InAlSe2 (001) surface in C2/c, thickness t = 17.2 Å by r2SCAN => E_vac − E_VBM 4.95 eV
In3AlP4 (11-20) surface in R-3m, thickness t = 9.5 Å by PBEsol => calculated band-gap energy 0.00 eV; vs expt.: In3AlP4 (alloy, P63mc): band gap = 2.05 eV (nanostructure, 300 K, cathodoluminescence)
MgHfSn2 in R-3m by PBEsol => V/N 22.3 A^3/atom
In5GaSb6 in C2, (100) surface, 20.5 Å film by r2SCAN => mean nearest-neighbour distance 2.764 Å, film thickness (nucleus to nucleus) 19.01 Å, shortest interatomic contact 2.671 Å
Pd3Ni3Ge2Si in P-62m by r2SCAN => density of states N(E) averaged over approximately EF ± 0.2 eV 0.268 states/eV per atom
CoPtCuAl5 in P4mm, (110) surface, 8.0 Å film by HSE06 => magnetic moment per atom 0.14 μB per atom
RbLi2YCl6 in R-3, neutral Cl self-interstitial, 40-atom supercell, referenced to the pure elements by optPBE-vdW (remark: doubtful: it includes the strain energy of another functional's geometry) => E_form 0.57 eV
SrMg2F6 (11-20) surface in P-31m, thickness t = 10.5 Å by LDA => E_vac − E_VBM 8.65 eV
NbMoS2Se2 in C2/m, sheet, 2 ML by LDA (VWN) => density of states N(E) averaged over approximately EF ± 0.2 eV 0.566 states/eV per atom
TiRuSi in Pnma, (010) surface, 5.9 Å film by PBEsol => surface energy 2.68 J/m²
In2Al4N5As in P3m1, Ga incorporated on the In sublattice (site 1 of 2), on 1 of 6 sublattice sites by rev-vdW-DF2 (remark: doubtful: it includes the strain energy of another functional's geometry) => ΔE_sub -1.37 eV
HgZnS2 in Pm, neutral S vacancy (site 4 of 6), 24-atom cell, from the pure elements by PBEsol => E_form 2.19 eV
Hf2TiTe6, neutral Hf vacancy defect in a sheet, 27-atom supercell, referenced to the pure elements by r2SCAN+SOC (remark: doubtful: it includes the strain energy of another functional's geometry) => E_form 4.79 eV
LaAu4AgGa2 (11-20) surface in R-3m, thickness t = 8.9 Å by PET-OMAD-S (machine-learned potential) => surface energy 0.85 J/m²
SrAuIn in Pnma, (100) surface, 7.7 Å film by r2SCAN => work function 3.64 eV
Ca4Tl4S4Br3Cl in R3m by vdW-DF-C09 (remark: doubtful: it includes the strain energy of another functional's geometry) => energy of mixing ΔE_mix (reference states: CaTlSCl and CaTlSBr, both in space group R3m) 0.826 meV/atom
MgC2 in P42/mnm, Te incorporated on the Mg sublattice, x_Te = 25% by HSEsol => calculated widest gap in the density of states around EF 0.459 eV, calculated E_LUMO − E_HOMO 0.459 eV
Heusler MnCo2Si in Fm-3m, Sc substituting for Co, 1 in 16 by HSE06 => density of states N(E) averaged over approximately EF ± 0.4 eV 0.268 states/eV per atom, spin polarization near the Fermi level 12.80 %, total spin magnetic moment of the cell 40.7 μB, largest local magnetic moment (spin contribution) 3.546 μB
Pb4Cd3SeTe6 in C2/m by PBEsol => Hill shear modulus 22.08 GPa, E_Hill 57.71 GPa, Poisson's ratio νH in the Hill approximation 0.307
SrRhAs (001) surface in P213, thickness t = 6.5 Å by mBEEF => work function 3.38 eV
LaRhCoAs2 in P4/nmm, Ga incorporated on the As sublattice (5-fold site), x_Ga = 25% by HISS => density of states N(E) averaged over approximately EF ± 0.4 eV 0.289 states/eV per atom
BaPdCl4 (010) surface in Pbcn, thickness t = 12.4 Å by HSE06 => calculated band-gap energy 3.20 eV
Ac4O4BrCl3 in I4mm by LDA (remark: doubtful: it includes the strain energy of another functional's geometry) => heat of formation -3.45 eV per atom
GeS2 (010) surface in Fdd2, thickness t = 9.4 Å by MACE-MPA-0 (machine-learned potential) => surface energy 0.27 J/m²